GGA-PBE gives γ′-Ni3Al [Pm-3m] (at 8 GPa) a density of states within about 0.2 eV of the Fermi level of 0.874 states/eV per atom, a mean Fermi velocity of 2.423 10⁵ m/s, a spin polarisation near the Fermi level of -33.94 % and a largest spin moment on one atom of 0.232 μB. As measured, Ni3Al (cubic Cu3Au type (L1_2), Pm-3m) at ambient pressure has an ordered moment of 0.075 μB (for Ni, magnetisation).
PBE+SOC predicts that InBi [Fm-3m] has a density of states within about 0.2 eV of the Fermi level of 0.470 states/eV per atom and a mean Fermi velocity of 11.64 10⁵ m/s.
r2SCAN+rVV10 gives Ir2RhNiAl4 [#99] ((001)-plane biaxial strain: +2.25%) a density of states within about 0.2 eV of the Fermi level of 0.290 states/eV per atom.
GGA-PBE gives rock-salt LaS [Fm-3m] a density of states within about 0.2 eV of the Fermi level of 0.588 states/eV per atom, a mean Fermi velocity of 6.772 10⁵ m/s, a Drude plasma energy (mean over directions) of 5.676 eV and a resistivity times mean free path, ρλ (mean over directions) of 11.25 10⁻¹⁶ Ω m².
LDA predicts that NiAgIn3 [#156] (ε_biax = +1% in the (10-10) plane, all other strains zero) has a density of states within about 0.2 eV of the Fermi level of 0.301 states/eV per atom.
GFN1-xTB (tight binding) gives TaSi3C4 [#156] a density of states within about 0.2 eV of the Fermi level of 0.355 states/eV per atom.
LDA predicts that LiMgPtSn [#216] has a density of states within about 0.2 eV of the Fermi level of 0.270 states/eV per atom and a mean Fermi velocity of 9.669 10⁵ m/s.
GGA-PBE predicts that Li2BiNbS6 [R-3] (on the lattice of Li2TaNbS6) has a density of states within about 0.2 eV of the Fermi level of 0.655 states/eV per atom.
LDA gives MgAu4Sn [F-43m] a density of states within about 0.2 eV of the Fermi level of 0.392 states/eV per atom.
r²SCAN gives Co2Cu [#139] a density of states within about 0.2 eV of the Fermi level of 0.749 states/eV per atom, a mean Fermi velocity of 4.237 10⁵ m/s, a spin polarisation near the Fermi level of -62.52 % and a largest spin moment on one atom of 1.822 μB.
GGA-PBEsol predicts that LuN [#225] ((001)-plane biaxial strain: +1.6%) has a density of states within about 0.2 eV of the Fermi level of 0.013 states/eV per atom, an energy relative to the unstrained cell of 8.871 meV/atom and a mean in-plane stress, positive in tension of 6.710 GPa.
r²SCAN gives Mg2ScTa [Pmm2] a density of states within about 0.2 eV of the Fermi level of 0.919 states/eV per atom.